Computed values

compound  space group  system  experimental value  method  remark  result
Cd2ZnS2Se  Imm2  (010) surface, 6.1 Å film  -  HSE06@PBE  -  calculated energy gap 2.58 eV
zinc-blende SiGe  F-43m  (110) surface, 9.9 Å film, hydrogen-capped  -  HSE06@PBE  -  calculated minimum vertical band gap 1.704 eV
ReMo2O9  P-3m1  -  -  DFT-LDA  -  formation energy per atom -2.17 eV atom⁻¹
Cu3AgO2  R-3m  -  -  DFT-LDA  -  electron effective mass 0.77 m₀
Pb10S8TeSe  P-1  -  -  r2SCAN meta-GGA  doubtful  electron effective mass 0.18 m₀
monoclinic Cr3Te4  -  (110) slab, thickness t = 3.7 Å  Cr3Te4 (C2/m): work function 5.49 eV (film, 7 nm, synchrotron photoemission)  DFT (PBE)  -  work function φ 4.55 eV
HfSnS3Se  Cm  nanosheet, 2L  -  PBE+D3(BJ)  doubtful  EA 6.27 eV
InAlSbBi  R3m  (11-20) slab, thickness t = 6.9 Å  -  DFT (PBE)  -  valence band maximum below the vacuum level 4.54 eV
Sn3SSe5  -  sheet  -  DFT (PBEsol)  -  calculated largest energy gap near the Fermi level 0.755 eV; calculated energy of the lowest unoccupied state relative to the highest occupied state 0.755 eV
CdS  P63/mmc  (11-20) slab, thickness t = 3.8 Å  CdS (P63mc): ionisation energy 7.26 eV (photoemission)  DFT (PBE)  -  valence band maximum below the vacuum level 6.33 eV
La4N3H3  P2/m  -  -  PET-OMAD-S (machine-learned potential)  -  formation energy per atom -0.92 eV atom⁻¹
ordered Cd0.5Zn0.5Se  R3m  (11-20) slab, thickness t = 4.2 Å  -  MACE-MPA-0 (machine-learned potential)  -  surface energy 0.20 J m-2
NbSi2  -  (0001)-oriented slab, thickness ~13 Å, Ta replacing the outermost Nb atoms  -  DFT (PBE)  -  work function φ 4.21 eV
Ga10Sb7PAs2  Pm  -  -  PET-MAD-S 1.6 (machine-learned potential)  -  atomic volume 26.7 A^3/atom
ordered PbSi1.5Ge2.5  I-4m2  -  -  DFT (PBEsol)  -  lattice parameter along the a axis 4.101 Å; unit cell dimension c 29.60 Å
AlIn3C2O2  P3m1  -  -  SevenNet-0 (machine-learned potential)  -  formation energy per atom -0.28 eV atom⁻¹